OSZn2 (space group I-42d, no. 122) was studied in GGA-PBEsol, where its single-crystal elastic constant C13 equals 95.52 GPa, its single-crystal elastic constant C33 equals 138.0 GPa, its single-crystal elastic constant C44 equals 57.64 GPa, its Poisson's ratio (Voigt–Reuss–Hill average) equals 0.348, its vL (polycrystal) equals 5.629 km/s and its polycrystalline shear wave velocity equals 2.716 km/s.
CsF5RbSb (space group Amm2, no. 38) ((100) in-plane biaxial strain of +1.6%) was studied in optB88-vdW, where its volume per atom equals 20.7 Å³/atom.
Within PET-OMAD-S (machine-learned potential), Al4AsN3 (space group P3m1) is found to have an E_form of -0.97 eV/atom.
Sr4BaTe5 (space group I4/mmm) was studied in revM06, where its theoretical electronic band gap equals 3.75 eV.
Within DFT-LDA, CuSnY (space group P6_3mc, no. 186) is found to have a volume per atom of 20.1 Å³/atom.
Within GGA-PBEsol, Na (space group Im-3m) (-0.75% biaxial strain in the (111) plane) (remark: doubtful: the k-mesh, or the interpolation on it, may be too coarse) is found to have a volume per atom of 36.0 Å³/atom. Experiment gives unstrained Na (Im-3m) a volume of 37.98 Å³/atom (78 K, diffraction).
magnesium selenate (space group I-4, no. 82) ((001) in-plane biaxial strain of -0.75%) was studied in PBE0+SOC, where its theoretical minimum direct energy gap equals 7.073 eV.
Ge3Hf3N8 (space group R-3m, no. 166) ((11-20) in-plane biaxial strain of -1.5%) was studied in OFR2, where its volume per atom equals 11.5 Å³/atom.